Calculated properties

Formula & Space group & Case & Theory & Result & experiment \\
\hline
PbZrO3 & Amm2 & - & PBE & mean distance to the nearest neighbour 2.113 Å; lattice constant a 4.165 Å; lattice constant b 5.926 Å; lattice constant c 6.080 Å; mean distance from the Zr site to its 4 nearest neighbours 2.066 Å & a = 4.134, b = 5.89, c = 5.897 Å (diffraction, on the paper's own axes) \\
InGaP2 & P3m1 & +2% uniaxial strain along [0001], other dimensions held & PBEsol & mean distance to the nearest neighbour 2.425 Å; shortest distance from In to its first shell of neighbours 2.505 Å; longest distance from In to its first shell of neighbours 2.576 Å & - \\